Simulation summary

HSE06 hybrid DFT predicts that MgBe2Zn2S5 (R3m) has a calculated electronic band gap of 3.96 eV. r²SCANh gives Cd3ZnO4 (P-43m) a calculated electronic band gap of 0.95 eV. Experimentally, Cd3ZnO4 (alloy, Fm-3m) has an optical gap of 2.8 eV. r²SCAN+SOC predicts that Mg2LaZn2 (I4/mmm) has a calculated electronic band gap of 0.00 eV. HSE12 predicts that CaTiPd2 (P4/mmm) (same cell size and shape as CaTiNi2) has a calculated electronic band gap of 0.00 eV. TM gives VB3 (R-3m) a calculated electronic band gap of 0.00 eV. HSE06 hybrid DFT gives GeGa2O4 (Ama2) ((010)-plane biaxial strain: +1%) a calculated electronic band gap of 4.57 eV. r2SCAN meta-GGA predicts that Ti4Al3Ag (I4/mmm) has a calculated electronic band gap of 0.00 eV. DD-r²SCANH predicts that Cu2ZnSiS2Te2 (C2) (+0.75% biaxial strain in the (001) plane) has a calculated electronic band gap of 1.84 eV.